Calculated properties

rhombohedral GeSe in R3m / HSE06 hybrid DFT (remark: doubtful) / calculated VBM–CBM gap 0.43 eV [experimental value: GeSe (Pnma): band gap = 1.2 eV (optical)]
ordered Hf0.5Zr0.5O2 in Cmmm / DFT (PBEsol) / volume per atom 12.5 Å3/atom
ordered Sn0.25Si0.75 in C2/m / DFT-LDA / calculated VBM–CBM gap 0.24 eV
CaN2 in I4/mmm / DFT (PBE) (remark: doubtful: it includes the strain energy of another functional's geometry) / formation enthalpy -0.46 eV atom⁻¹
PbAl2CaSi in P3m1 / PET-OMat-S (machine-learned potential) / volume per atom 24.7 Å3/atom
Ga3P2As in P3m1, neutral Ga vacancy (next to 1 As and 3 P), 24 atoms per supercell, pure elements as reference / PBE+D3(BJ) (remark: doubtful: it includes the strain energy of another functional's geometry) / formation enthalpy 3.66 eV
LaCuOS in P-6m2, (11-20) surface, 8.0 Å film / DFT (PBE) / electron affinity 1.67 eV
LiBe2 in Fd-3m, neutral Li antisite on the Be site, periodic cell with 48 atoms / PW91 / DOS within ~0.4 eV of E_F 0.267 states/eV per atom
CuCo(11-20) surface in P-6m2, 6.2-Å-thick slab / optB86b-vdW (remark: doubtful: it includes the strain energy of another functional's geometry) / surface energy γ 2.28 J/m^2
hexagonal Gd2O3(0001) surface, 5.8-Å-thick slab / r2SCAN+rVV10 / magnetic moment per atom 2.80 μB per atom
ordered GaP0.4As0.6 in I-4m2, neutral As vacancy (site 1 of 2), periodic cell with 30 atoms / MS2 / calculated largest energy gap near the Fermi level 0.905 eV / calculated energy of the lowest unoccupied state relative to the highest occupied state 0.000 eV [experimental value: undoped GaP0.4As0.6 (alloy, F-43m): band gap = 1.91 eV (300 K)]
ThSiO4 in I41/amd, (110) surface, 10.1 Å film / DFT (PBEsol) / electron affinity 2.82 eV
AlIn2N3 in P3m1, neutral N vacancy (site 6 of 6), periodic cell with 48 atoms / DFT (PBE) / average outward relaxation of the first-neighbor shell around the defect 0.069 angstrom / largest atomic shift in the host crystal 0.300 angstrom
Mo3VTe8 in Pm, Br replacing Te (site 4 of 8), 1 in every 16 substituted / DFT-LDA / DOS within ~0.4 eV of E_F 0.401 states/eV per atom
ZnBeO2 in P3m1, Al replacing Zn, 1 in every 9 substituted / DFT (PBE) / length of lattice vector a 2.970 angstrom / c-axis lattice parameter 5.020 angstrom / ⟨d⟩ from the doped site to its 4 NNs 1.786 angstrom / volume change per atom 0.075 %
Gd4O4SeS in P2/m / DFT (PBE) / magnetic moment per atom 2.80 μB per atom